HSE run on ordered Hg0.4Cd0.6Se0.8Te0.2 (No. 44) finished: energy of formation = -0.55 eV per atom
MACE-MPA-0 (machine-learned potential) run on Na2AlNiO4 (P2/m) (remark: not the ground state) finished: elastic Debye temperature = 616.3 K
PET-MAD-S 1.6 (machine-learned potential) run on Ba6Bi3N2 (I4/mmm) finished: volume = 37.6 Å³ per atom
r²SCAN+D4 run on C12H8N2O4 (No. 2), under an applied pressure of 4 GPa finished: theoretical smallest direct gap = 2.552 eV
rev-vdW-DF2 run on HfVPb3S10 (No. 156), constrained to the HfVSn3S10 lattice finished: density of states within about 0.4 eV of the Fermi level = 0.330 states/eV per atom, spin polarisation near the Fermi level = 47.73 %, largest spin moment on one atom = 1.253 μB
TPSS run on LiCdPS4 (No. 82) finished: mean electron mass = 1.71 electron masses
MACE-MPA-0 (machine-learned potential) run on ScIn2YN4 (No. 25) finished: lowest optical phonon at the zone centre (negative if imaginary) = 85.19 cm⁻¹
v2-sregTM run on Sc2SeTe2 (No. 166), under biaxial strain of +0.8% in the (0001) plane finished: theoretical smallest direct gap = 1.206 eV
r²SCAN run on ordered Ta0.5Nb0.5VGe0.5Si0.5 (No. 6) finished: volume = 14.9 Å³ per atom
GGA-PBEsol run on BaSrW2O8 (I-4) finished: volume = 15.5 Å³ per atom
EAM (force field) run on Fe2CoPt3 (No. 10) finished: volume = 12.8 Å³ per atom
GGA-PBEsol run on Ti3NbCN3 (No. 38) finished: energy of formation = -1.54 eV per atom
GGA-PBEsol run on ordered Ge0.5Si0.5O2 (No. 47) finished: volume = 8.6 Å³ per atom
PBE0-1/3 run on PbAl2ZrO6 (R32) finished: theoretical band gap = 4.60 eV
GGA-PBEsol run on NbNi (No. 51), +1.2% axial strain in the [001] direction finished: volume = 13.8 Å³ per atom
GGA-PBEsol run on PuIn2 (No. 65), under biaxial strain of +0.75% in the (100) plane (remark: not the ground state) finished: longest distance from Pu to its first shell of neighbours = 3.355 Å, strain normal to the (100) plane = -0.587 %
PET-MAD-S 1.6 (machine-learned potential) run on MgLi2SiS2Se2 (Pm), Pm order with 50% unlike pairs finished: energy relative to the C2 order = 5.842 meV/atom
GGA-PBEsol run on PtCo4In (P-6m2) finished: density of states within about 0.2 eV of the Fermi level = 1.295 states/eV per atom, spin polarisation near the Fermi level = -64.71 %, largest spin moment on one atom = 1.649 μB
HSE12 run on ordered Hf0.5Ti0.5As0.5Sb0.5 (No. 156), ordered, space group P3m1, 25% unlike pairs finished: theoretical band gap = 0.00 eV
r²SCAN run on PtCoSi4 (No. 166) finished: energy of formation = -0.42 eV per atom
r²SCAN run on rock-salt ZnS (Fm-3m), -2.4% biaxial strain in the (001) plane, other dimensions held finished: mean distance to the nearest neighbour = 2.471 Å, shortest distance from Zn to its first shell of neighbours = 2.471 Å, longest distance from Zn to its first shell of neighbours = 2.532 Å
WC run on alpha-AgAlO2, +1.5% axial strain along [11-20] at fixed cross-section (remark: doubtful) finished: hole mass (harmonic mean over directions) = 1.240 m_e
GGA-PBEsol run on ordered Ba0.5Sr0.5Se0.75Te0.25 (No. 139), under an applied pressure of 6 GPa finished: volume = 30.8 Å³ per atom
revPBE0 run on PbSnO3 (No. 12), under biaxial strain of -1.5% in the (001) plane finished: theoretical band gap = 3.69 eV [measured: unstrained PbSnO3 (Fd-3m): band gap = 2.8 eV (powder, UV-vis diffuse reflectance)]